Calculated properties

monoclinic ordered In₀.₅Al₀.₅P₀.₅As₀.₅ [Cm, monoclinic] by DFT-PBEsol → cell length a 7.053 angstrom, b 4.072 angstrom, unit cell dimension c 7.096 angstrom, ρ 4.277 g/cm^3, mean distance to the closest neighbouring atom 2.470 angstrom, average distance d_avg from Al to the 4 nearest atoms 2.446 angstrom
orthorhombic Pd1 Pt1 W1 [Imm2, orthorhombic], at a (001) biaxial strain of -1.2%, indices referred to the ordered structure's axes by DFT-PBEsol → cell length a 2.723 angstrom, b 3.874 angstrom, unit cell dimension c 8.276 angstrom
hexagonal Mg1 S1 [P6₃mc, hexagonal], In_Mg (site 1 of 2), sublattice concentration 1/16 by DFT-r2SCAN → cell length a 4.034 angstrom, unit cell dimension c 13.13 angstrom, average distance from the dopant site to its 4 nearest neighbors 2.651 angstrom, ΔV_atom/V_atom 1.940 %
TlInP2 [Cm], Ge substituting for P (next to 1 In and 3 Tl), under -2% of biaxial strain in the (11-20) plane ({110} on the underlying cubic axes), 5.56% Ge by DFT-PBE → cell length a 7.245 angstrom, b 4.352 angstrom, unit cell dimension c 7.243 angstrom, average distance from the dopant site to its 4 nearest neighbors 2.630 angstrom, ΔV_atom/V_atom 0.547 %
InGa2AlSb4 [R3m] by DFT-r2SCAN → cell length a 4.419 angstrom, unit cell dimension c 43.39 angstrom
orthorhombic C1 N2 Nb1 Ti2 [Immm, orthorhombic], Mo_Ti, 10% Mo doping by DFT-PBEsol → cell length a 3.032 angstrom, b 4.296 angstrom, unit cell dimension c 9.155 angstrom, average distance from the dopant site to its 6 nearest neighbors 2.170 angstrom, ΔV_atom/V_atom 0.336 %
orthorhombic Ge4 Nb1 Ti1 [F222, orthorhombic] by DFT-PBEsol → cell length a 4.987 angstrom, b 8.574 angstrom, unit cell dimension c 8.808 angstrom, ρ 7.607 g/cm^3, mean distance to the closest neighbouring atom 2.622 angstrom, shortest interatomic distance 2.615 angstrom
tetragonal C3 Hf2 Ti1 [I4/mmm, tetragonal], B_C (next to 5 Hf and 1 Ti), sublattice concentration 1/15 by DFT-r2SCAN → cell length a 3.232 angstrom, unit cell dimension c 13.63 angstrom, average distance from the dopant site to its 6 nearest neighbors 2.324 angstrom, ΔV_atom/V_atom 0.705 %
Ti3Nb2CN4 [Cm] by DFT-r2SCAN → cell length a 10.14 angstrom, b 3.062 angstrom, unit cell dimension c 7.515 angstrom, ∠(a, c) of the conventional cell 119.7 °
Sb3GaSe4Te2, sheet by DFT-r2SCAN → cell length a 4.031 angstrom, b 7.265 angstrom, thickness excluding van der Waals radii 6.760 angstrom
rhombohedral Ag1 Se2 Sn1 [R-3m, rhombohedral], Pb_Sn, 14.3% Pb doping by DFT-PBE → cell length a 4.087 angstrom, unit cell dimension c 19.72 angstrom, average distance from the dopant site to its 6 nearest neighbors 3.022 angstrom, ΔV_atom/V_atom 0.795 %
NbTi3C2Si2 [Pmm2] by DFT-PBEsol → cell length a 2.957 angstrom, b 5.648 angstrom, unit cell dimension c 6.469 angstrom
cubic ordered Al₀.₇₅In₀.₂₅N [P-43m, cubic], Fe_In, sublattice concentration 1/4 by DFT-r2SCAN → cell length a 4.494 angstrom, average distance from the dopant site to its 4 nearest neighbors 1.968 angstrom, ΔV_atom/V_atom -1.869 %
ordered Sn₀.₅Ge₀.₅Se₂, freestanding sheet by DFT-PBEsol → cell length a 3.693 angstrom, b 6.402 angstrom, mean distance to the closest neighbouring atom 2.592 angstrom, thickness excluding van der Waals radii 3.124 angstrom, average distance d_avg from Se to the 3 nearest atoms 2.634 angstrom
hexagonal ordered Hf₀.₅Zr₁.₅NbN₃ [P-6m2, hexagonal] by DFT-r2SCAN → cell length a 3.097 angstrom, unit cell dimension c 16.57 angstrom
orthorhombic ordered Ta₀.₅Nb₀.₅WS₄ [Pmm2, orthorhombic] by PBE+D3(BJ) → cell length a 3.230 angstrom, b 11.96 angstrom, unit cell dimension c 5.606 angstrom
NiAs-type BiNi [P63/mmc] by DFT-PBEsol → cell length a 4.102 angstrom, unit cell dimension c 5.174 angstrom, ρ 11.79 g/cm^3, mean distance to the closest neighbouring atom 2.643 angstrom, average distance d_avg from Bi to the 6 nearest atoms 2.699 angstrom; vs measured: a = 4.078, c = 5.371 Å (NiAs type)
MnNiCl2Br2 [C2/m] by rVV10 → cell length a 12.21 angstrom, b 3.678 angstrom, unit cell dimension c 6.382 angstrom, ρ 4.030 g/cm^3, mean distance to the closest neighbouring atom 2.517 angstrom, ∠(a, c) of the conventional cell 98.10 °
VMoPt4 [C2/m] by DFT-PBE → cell length a 9.239 angstrom, b 2.758 angstrom, unit cell dimension c 7.814 angstrom, ρ 17.06 g/cm^3, mean distance to the closest neighbouring atom 2.721 angstrom, ∠(a, c) of the conventional cell 115.0 °
Zr2CN [P4/mmm], Sc substituting for Zr (next to 2 C and 4 N), 1 in 16 by DFT-PBEsol → cell length a 3.259 angstrom, unit cell dimension c 4.602 angstrom, average distance from the dopant site to its 6 nearest neighbors 2.304 angstrom, ΔV_atom/V_atom -0.245 %
rhombohedral ordered Ga₀.₂₅Al₀.₇₅Sb [R3m, rhombohedral] by DFT-PBE → cell length a 4.407 angstrom, unit cell dimension c 43.10 angstrom
monoclinic Ge1 O6 Si2 [C2, monoclinic] by DFT-PBE → cell length a 8.806 angstrom, b 5.004 angstrom, unit cell dimension c 5.576 angstrom
tetragonal Au1 Zr2 [I4/mmm, tetragonal] by DFT (LDA) → cell length a 3.246 angstrom, unit cell dimension c 11.43 angstrom, ρ 10.47 g/cm^3, mean distance to the closest neighbouring atom 2.932 angstrom, shortest interatomic distance 2.932 angstrom; vs measured: a = 3.28, c = 11.6 Å (C11b)
tetragonal Cu2 Sb1 [P4/nmm, tetragonal], Pb_Sb, 12.5% Pb doping by DFT-r2SCAN → cell length a 4.007 angstrom, unit cell dimension c 6.078 angstrom, average distance from the dopant site to its 9 nearest neighbors 2.828 angstrom, ΔV_atom/V_atom 0.679 %
tetragonal WSi₂, biaxially strained by -3.6% in the (001) plane by DFT-PBEsol → cell length a 3.089 angstrom, unit cell dimension c 7.956 angstrom; vs measured: unstrained WSi2 (C11b, I4/mmm): a = 3.2, c = 7.81 Å
tetragonal Ba1 O6 Pb1 Ti2 [I4mm, tetragonal] by DFT-PBEsol → cell length a 5.549 angstrom, unit cell dimension c 8.229 angstrom
YSc2N3 [P2/m] by DFT-r2SCAN → cell length a 5.696 angstrom, b 3.289 angstrom, unit cell dimension c 8.054 angstrom
Ti₅Al₂C₃ MAX phase, B_C (site 1 of 2), 16.7% B doping by DFT-PBE → cell length a 3.084 angstrom, unit cell dimension c 48.93 angstrom, average distance from the dopant site to its 6 nearest neighbors 2.205 angstrom, ΔV_atom/V_atom 1.309 %
trigonal ordered In₀.₅Ga₀.₅P₀.₅Sb₀.₅ [P3m1, trigonal], Si_P (next to 1 Ga and 3 In), sublattice concentration 1/8 by DFT-PBEsol → cell length a 4.201 angstrom, unit cell dimension c 14.11 angstrom, average distance from the dopant site to its 4 nearest neighbors 2.494 angstrom, ΔV_atom/V_atom -0.036 %
tetragonal As1 In1 Pt5 [P4/mmm, tetragonal] by DFT-PBE → cell length a 4.057 angstrom, unit cell dimension c 7.160 angstrom; vs measured: a = 3.997, c = 7.055 Å (tetragonal)
molybdenite (MoS₂) [P6₃/mmc, hexagonal], I_S, 25% I doping by PBE+D3(BJ) → cell length a 3.222 angstrom, unit cell dimension c 12.75 angstrom, average distance from the dopant site to its 3 nearest neighbors 2.839 angstrom, ΔV_atom/V_atom 10.71 %
monoclinic O4 W1 Zn1 [P2/c, monoclinic] by DFT-PBE → cell length a 4.738 angstrom, b 5.819 angstrom, unit cell dimension c 4.979 angstrom, ρ 7.579 g/cm^3, mean distance to the closest neighbouring atom 1.893 angstrom, ∠(a, c) of the conventional cell 90.88 °; vs measured: a = 4.699, b = 5.729, c = 4.937 Å (single crystal, 293 K, single-crystal X-ray diffraction, on the paper's own axes), density 7.8 g/cm³ (experimental density)